Calculated properties

TaIr in P4/mmm by PBEsol -> E<sub>form</sub> -0.59 eV atom⁻¹
SnSTe(1 1 0) in Imma, 8.3 Å slab by PET-OMat-S (machine-learned potential) -> surface energy γ 0.17 J m⁻²
ordered PbS<sub>0.5</sub>Se<sub>0.5</sub> in P4/mmm, neutral missing S atom, supercell of 32 atoms by HSE06 -> computed largest spacing between adjacent energy levels near the Fermi level 0.403 eV, computed HOMO-LUMO gap 0.403 eV [lab value: undoped PbS0.5Se0.5 (alloy, Fm-3m): band gap = 0.33 eV (300 K)]
CsHgFCl<sub>2</sub>(0 1 0) in P2<sub>1</sub>/m, 6.7 Å slab by optB88-vdW (remark: doubtful: the cells may differ in a second way, such as a distortion that only some of them made, so their differences needn't come from the stated change) -> E<sub>vac</sub> − E<sub>VBM</sub> 6.34 eV
LaPdGa in P-62m, (10-10) surface, 6.2 Å film by HSE06 (remark: doubtful) -> N(E) within ~0.2 eV of E<sub>F</sub> 0.590 states/eV per atom
NiCu<sub>2</sub>In in P4/mmm, neutral Ni on the Cu site, 32 atoms per supercell, pure elements as reference by HSE06 (remark: doubtful: it includes the strain energy of another functional's geometry) -> ΔE<sub>f</sub> -0.06 eV
CrN<sub>2</sub> in P6<sub>3</sub>/mmc by PBEsol+DMFT -> maximum dynamically screened moment of a d shell in the paramagnetic state 0.000 Bohr magnetons, highest instantaneous on-site magnetic moment of the d electrons 1.823 Bohr magnetons
MgPd2Ga in P4/mmm, Li substituting for Ga, 1 in 8 by r²SCAN -> lattice constant a 4.214 Å, c 3.352 Å, average distance from the dopant site to its 8 nearest neighbors 2.747 Å, volumetric strain based on volume per atom -0.178 %
CsRb<sub>3</sub>Ag<sub>2</sub>PAs in Pm by Hartree-Fock (remark: doubtful: it includes the strain energy of another functional's geometry) -> mixing enthalpy with respect to Amm2 Cs<sub>4</sub>Ag<sub>2</sub>PAs and Amm2 Rb<sub>4</sub>Ag<sub>2</sub>PAs 4.814 meV/atom
HfRh<sub>3</sub>B in Pm-3m, neutral missing Hf atom, supercell of 35 atoms by PBEsol (remark: doubtful: the moment doesn't fit the electron count, so bands are partly filled on this k-mesh) -> net spin magnetic moment per cell 0.849 Bohr magnetons, largest local spin magnetic moment μ<sub>spin</sub> 0.042 Bohr magnetons
Ti<sub>2</sub>Ta<sub>2</sub>NbRu<sub>5</sub>(1 0 1) in P4/mmm, 12.0 Å slab by MACE-MPA-0 (machine-learned potential) -> surface energy γ 2.54 J m⁻²
LiRhS<sub>2</sub> in P-3m1 by HSE12s -> Voigt–Reuss–Hill shear modulus 43.44 GPa, polycrystalline Young's modulus (Hill) 110.2 GPa, C<sub>11</sub> 192.2 GPa, C<sub>12</sub> 60.99 GPa, C<sub>13</sub> 40.38 GPa, C<sub>33</sub> 95.36 GPa
Ba<sub>2</sub>TiS<sub>3</sub>Se in Immm by HISS -> computed largest spacing between adjacent energy levels near the Fermi level 0.747 eV, computed HOMO-LUMO gap 0.747 eV
YZnGa3, (100) film, about 8 Å thick, with Sn for the outermost Ga by PBEsol -> avg. NN distance r<sub>NN</sub> 2.651 Å, out-of-plane distance between the outermost atoms 7.925 Å, nearest-neighbour distance from a substitution site to the rest of the slab 2.593 Å
Zn<sub>2</sub>Sn<sub>2</sub>NAs<sub>3</sub> in C2 by HSEsol -> computed largest spacing between adjacent energy levels near the Fermi level 0.358 eV, computed HOMO-LUMO gap 0.358 eV
Ag<sub>2</sub>PbBr<sub>4</sub>(0 1 0) in C2/m, 11.2 Å slab by LDA -> EA 4.17 eV
Pd<sub>4</sub>Ge in Cmmm by PET-MAD-S 1.6 (machine-learned potential) -> Voigt–Reuss–Hill shear modulus 50.78 GPa, polycrystalline Young's modulus (Hill) 136.7 GPa, polycrystalline Poisson's ratio ν (Hill average) 0.346, polycrystalline longitudinal elastic wave velocity v<sub>l</sub> 4.536 km s⁻¹, polycrystalline shear wave velocity 2.203 km s⁻¹, Debye temperature derived from elastic moduli 293.6 K
HfNi<sub>3</sub>Zn<sub>2</sub>(10-10) in P-3m1, 3.6 Å slab by PET-OMat-S (machine-learned potential) -> surface energy γ 1.71 J m⁻²
HfIrAl<sub>2</sub>(0 1 0) in Cmcm, 9.6 Å slab by HSE06 -> computed E<sub>gap</sub> 0.00 eV
FeCo<sub>2</sub>Ga in Fm-3m, Zn dopant on a Fe site, 1/8 substitution by r²SCAN -> substitution energy 1.18 eV
ordered HgSe<sub>0.5</sub>Te<sub>0.5</sub>(1 1 0) in I-42d, 6.7 Å slab by HSEsol -> E<sub>vac</sub> − E<sub>VBM</sub> 5.57 eV
Ge<sub>5</sub>C in P-3m1, neutral C self-interstitial, supercell of 36 atoms by r²SCAN+rVV10 (remark: doubtful: the moment doesn't fit the electron count, so bands are partly filled on this k-mesh) -> net spin magnetic moment per cell 0.625 Bohr magnetons, largest local spin magnetic moment μ<sub>spin</sub> 0.315 Bohr magnetons
ordered Sn<sub>0.5</sub>Ge<sub>0.4</sub>Si<sub>0.1</sub> in Cm by MACE-MPA-0 (machine-learned potential) -> E<sub>form</sub> 0.07 eV atom⁻¹
TiHf<sub>2</sub>TaSe<sub>8</sub> in C2/m, P dopant on a Se site (next to 1 Hf and 2 Ta), 1/24 substitution by HSE06+D3(BJ) -> N(E) within ~0.4 eV of E<sub>F</sub> 0.254 states/eV per atom